magnetite (Fe3O4) in Fd-3m, at 10 GPa by HSE06 => average DOS within approximately ±0.4 eV of the Fermi level 0.213 states/eV per atom, spin polarization near the Fermi level -100 %
orthorhombic Mn2C in Pnnm, no. 58 by r2SCAN+rVV10 => total magnetic moment per atom 1.74 Bohr magnetons per atom
cubic ordered Hf0.5Zr0.5Mn2 in F-43m, no. 216, -0.5% uniaxial strain parallel to [110] by PBEsol => volumetric mass density 9.886 g/cm^3, nearest-neighbor distance averaged over all atoms 2.573 Å, minimum first-shell coordination distance d_min of Zr 2.854 Å, largest Zr–ligand distance in the first coordination shell 2.993 Å, mean transverse normal strain 0.191 %
rhombohedral HgZn4Se3Te2 in R3m, no. 160 by r2SCAN => volume per atom 26.2 Å³ per atom
monoclinic LuBrI2 in P21/m, no. 11 by PET-OMat-S+D3(BJ) (machine-learned potential) => E_f -1.79 eV per atom
LiScAuIn in F-43m by PET-MAD-S 1.6 (machine-learned potential) => longitudinal acoustic velocity (polycrystalline average) 4.043 km s⁻¹, vt (polycrystal) 2.169 km s⁻¹, ΘD (elastic) 274.2 K
Mg2Sn2GeO8 in C2 by HSE06+BSE => refractive index at λ = 589 nm from the Bethe–Salpeter equation 1.968
tetragonal LiYS2 in I41/amd, no. 141 by PET-OMat-S (machine-learned potential) => E_f -1.87 eV per atom
monoclinic CsRbThSrS4 in P2/m, no. 10 by PBEsol (remark: doubtful) => directionally averaged hole effective mass (harmonic mean) 0.815 mₑ
trigonal CaScCu2Pb2 in P-3m1, no. 164 by r2SCAN => average DOS within approximately ±0.2 eV of the Fermi level 0.411 states/eV per atom
monoclinic TlSbF4 in C2, no. 5 by r2SCANh => calculated band gap Eg 5.07 eV
SrRhF6 in R-3 by r2SCAN => wavenumber of the lowest-lying optical phonon at the Brillouin zone centre (negative if imaginary) 97.46 cm-1
trigonal Cd2SnSSe2 in P3m1, no. 156 by PBEsol => directionally averaged hole effective mass (harmonic mean) 0.544 mₑ
tetragonal Co8Al3C in P422, no. 89, lattice parameters set to W8Al3C values by LDA => total magnetic moment per atom 0.87 Bohr magnetons per atom
monoclinic MgCdZn2SeS3 in Cm, no. 8 by PBEsol => volume per atom 22.1 Å³ per atom
tetragonal LiRuBr4 in I-4, no. 82 by r2SCAN+rVV10 => volume per atom 29.9 Å³ per atom
monoclinic VTiTaC3 in C2, no. 5 by PBEsol (remark: doubtful: it relaxed to a cell whose proportions differ from the given one's by over 8%) => average DOS within approximately ±0.4 eV of the Fermi level 0.392 states/eV per atom
cubic CeSn3O8 in Pm-3m, no. 221 by PBEsol (remark: doubtful: the cell and its end members may not have kept one structure) => CeO2–SnO2 mixing energy (Fm-3m endmembers as reference) 97.47 meV atom⁻¹
cubic CaYCu4 in F-43m, no. 216 by HSE06 => calculated band gap Eg 0.00 eV
monoclinic Sb2OSSe in C2/m, no. 12 by r2SCAN+D3(BJ)-ATM => volume per atom 23.0 Å³ per atom
monoclinic NaLiLaYTe4 in P2/m, no. 10 by HSE06 => calculated band gap Eg 1.84 eV
rhombohedral Al5PAs3Sb in R3m, no. 160 by PBEsol => bulk elastic modulus 70 GPa
Zr3Pd4Bi4 in I-42m by PBEsol => elastic stiffness constant C33 144.6 GPa, elastic stiffness constant C44 42.31 GPa, ω_max(Γ) of the simulation cell 200.2 cm-1, Poisson's ratio from the Hill-averaged bulk and shear moduli 0.331, longitudinal acoustic velocity (polycrystalline average) 3.986 km s⁻¹, vt (polycrystal) 2.002 km s⁻¹
monoclinic Mg2V2IBr7 in Cm, no. 8 by LDA (remark: not the ground state) => total magnetic moment per atom 0.50 Bohr magnetons per atom
tetragonal Ni3In in I4/mmm, no. 139 by HSE06 => ΘD (elastic) 339.3 K; vs measured: Ni3In (P63/mmc): Debye temperature 297 K (single crystal, calorimetric, low-temperature specific heat)
tetragonal Hf4V3MoGa4 in I-42m, no. 121 by r2SCAN => calculated band gap Eg 0.00 eV
hexagonal Rb2NaP in P63/mmc, no. 194, biaxially strained by -1.5% in the (0001) plane by LDA => volume per atom 30.4 Å³ per atom
Zn2HgAsI3 in Pm by HSE06 => calculated band gap Eg 1.60 eV
cubic CuBC4N4 in P-43m, no. 215 by vdW-DF-cx => calculated Eg (direct) 3.571 eV
InGaBi2S2 in Cm by SevenNet-0+D3(BJ) (machine-learned potential) => E_f -0.41 eV per atom
Mg3ZnS2SeTe in Pm by HISS (remark: doubtful: it includes the strain energy of another functional's geometry) => Zn4S2SeTe–Mg4S2SeTe mixing energy (Pm endmembers as reference) -20.81 meV atom⁻¹
Sn4SSe3 in R-3m by PBEsol => volume per atom 25.6 Å³ per atom